C2H3KS3 (P21/c): calculated and measured properties

### Volume
| source | value | notes |
|---|---|---|
| r2SCAN+rVV10 | 17.39 Å³/atom | calculated |
| expt. | 17.98 Å³/atom | 200 K, diffraction |